Simulation summary

Measurements on WO3 (P21/c) find a volume of 13.24 Å³/atom (diffraction).
Q: What does PBE give for monoclinic tungsten trioxide in P2_1/c?
A: The cell volume per atom is 14.3 Å³/atom.

Task: estimate the PBEsol result for tin niobium oxide (SnNbO3) in Pm-3m.
Answer: density ρ 6.626 g/cm^3, ⟨d_NN⟩ 2.178 angstrom, lattice constant a 4.022 angstrom and average nearest-neighbor distance at the 6-coordinate Nb site 2.011 angstrom

Q: What does PBEsol give for titanium platinum silicide (Ti3PtSi4) in Pm ((001) plane strained biaxially by +1.6%, remaining dimensions unchanged) (remark: doubtful)?
A: The strain energy is 7.420 meV per atom.

Task: estimate the r²SCAN+rVV10 result for intermetallic FePd2Pt in Pmmm.
Answer: magnetic moment per atom 1.06 μ_B/atom

Task: estimate the PBE+U result for silver palladium vanadium fluoride (AgPdVF6) in P31c.
Answer: formation energy -2.13 eV/atom

Q: What does PBEsol give for LiCrPBr in P3m1?
A: The cell volume per atom is 17.4 Å³/atom.

Q: What does PBE give for gold indium oxide (AuInO2) in P3m1 (remark: doubtful: it includes the strain energy of another functional's geometry)?
A: The formation energy is -0.40 eV/atom.

Task: estimate the PBE result for YCo9Si4 in I4/mcm.
Answer: maximum atom-resolved spin moment 0.940 Bohr magnetons

Task: estimate the PBEsol result for hcp titanium (under biaxial strain of +0.5% in the (0001) plane).
Answer: DOS near E_F (about ±0.2 eV) 1.058 states/eV per atom, average Fermi velocity 2.769 10⁵ m/s, strain energy -0.029 meV per atom and direction-averaged in-plane stress σ_ip (positive for tension) 1.018 GPa

Q: What does PBEsol give for Cd2SSe in P6_3mc (same cell size and shape as Hg2SSe)?
A: The calculated band gap E_g is 0.58 eV.

When Si (Fd-3m) is measured, the bulk modulus is 98 GPa (isothermal).
Task: estimate the r²SCAN result for silicon (Si).
Answer: incompressibility 97 GPa

Task: estimate the rigid-ion Morse (force field) result for zinc silicate-II (under biaxial strain of -0.75% in the (001) plane).
Answer: strain energy 0.388 meV per atom and direction-averaged in-plane stress σ_ip (positive for tension) -0.703 GPa